## zinc-blende boron phosphide, -1% biaxial strain parallel to (110)
DFT (PBEsol) results
energy relative to the unstrained structure: 3.598 meV per atom
average in-plane stress (tensile positive): -4.558 GPa

## ordered AuGaS1.5Se0.5 [P3m1], under 3 GPa pressure
HSE06+D3(BJ) results
calculated band gap: 0.0 eV

## ordered Lu2Se2.5S0.5 [P-1]
r2SCAN meta-GGA results
m_h* (harmonic average over directions): 0.392 mₑ
isotropic shear modulus μ (Hill approximation): 35.45 GPa
aggregate Young's modulus Y (VRH): 86.83 GPa
ν_H: 0.225
aggregate compressional wave velocity V_P: 3.742 km s⁻¹

## LaPt4Al3 [R-3m], +0.75% biaxial strain parallel to (11-20)
rev-vdW-DF2 results
DOS near E_F (about ±0.2 eV): 0.277 states/eV per atom

## Ca3MgSe4 [Pm-3m]
TASK results
m_h* (harmonic average over directions): 0.473 mₑ

## ZrMg5 [P2/m]
MACE-MPA-0 (machine-learned potential) results
highest Gamma-point phonon wavenumber of the calculated cell: 232.7 cm-1

## ZrAgCu [I4mm]
SevenNet-l3i5 (machine-learned potential) results
elastic constant C11: 94.13 GPa
elastic constant C12: 107.7 GPa
elastic constant C13: 104.3 GPa
elastic constant C33: 154.1 GPa
elastic constant C44: 52.94 GPa

## ZrTaSi [I4/mmm]
HSE12 results
mean atomic volume: 18 Å³ per atom

## HfPb2 [Cmcm]
MACE-MPA-0 (machine-learned potential) results
mean atomic volume: 25 Å³ per atom

## Ti3Ga [I4/mmm]
HISS results
mean atomic volume: 16 Å³ per atom
measured: Ti3Ga (P63/mmc): volume = 16.54 Å³/atom (diffraction)

## BaMgAl3 [I-4m2], uniaxially strained by +2% along [100]
SevenNet-l3i5 (machine-learned potential) results
remark: without LO-TO splitting
top zone-centre optical mode: 272 cm-1

## AuIrSe2 [R-3m]
DFT-LDA results
mean atomic volume: 22 Å³ per atom

## ordered Mg0.8Zn0.2O [I4/m]
PET-MAD-S 1.6 (machine-learned potential) results
isotropic shear modulus μ (Hill approximation): 121.4 GPa
aggregate Young's modulus Y (VRH): 291.6 GPa
elastic constant C11: 303.0 GPa
elastic constant C12: 81.79 GPa
elastic constant C13: 99.03 GPa
elastic constant C33: 296.9 GPa

## ScKTe2 [R3m]
r2SCAN meta-GGA results
mean atomic volume: 36 Å³ per atom

## CaLaNb2O6 [R32]
MS-PBEl results
formation energy from the elements: -2.7 eV per atom

## titanium monoxide (TiO) [P-6m2]
MS-PBEl results
DOS near E_F (about ±0.2 eV): 0.030 states/eV per atom

## Heusler NbRu2Ga [Fm-3m]
AM05+SOC results
DOS near E_F (about ±0.2 eV): 0.074 states/eV per atom

## magnesium metasilicate (MgSiO3) [C2/m]
PET-OMAD-S (machine-learned potential) results
remark: without LO-TO splitting
top zone-centre optical mode: 1022 cm-1
measured: MgSiO3 (R-3): highest zone-centre phonon = 802 cm⁻¹ (powder, 293 K, Raman spectroscopy)

## AuAlS2 [R-3m]
PET-OMAD-S (machine-learned potential) results
compression modulus: 85 GPa

## CrC2 [P6/mmm], fixed CrB2 cell
r2SCAN meta-GGA results
magnetic moment per atom: 0.9 μ_B/atom

## TiZrGe [I4/mmm]
MACE-MPA-0 (machine-learned potential) results
elastic constant C44: 58.82 GPa
ν_H: 0.291

## Nb4N4S3O [P1]
MACE-MPA-0 (machine-learned potential) results
isotropic shear modulus μ (Hill approximation): 39.54 GPa
aggregate Young's modulus Y (VRH): 105.0 GPa
highest Gamma-point phonon wavenumber of the calculated cell: 498.3 cm-1
ν_H: 0.328
aggregate compressional wave velocity V_P: 5.448 km s⁻¹
aggregate shear-wave velocity V_S: 2.755 km s⁻¹

## MnCu2Al Heusler alloy [Fm-3m]
vdW-DF-C09 results
formation energy from the elements: -0.1 eV per atom

## TaZnAl2 [P4/mmm]
r2SCAN meta-GGA results
phonon contribution to the basal-plane electrical resistivity at 300 K: 13.07 micro-ohm cm
c-axis ρ_e-ph at 300 K: 12.12 micro-ohm cm
electron-phonon coupling constant λ: 0.408
electronic mean free path at T = 300 K: 9.231 nm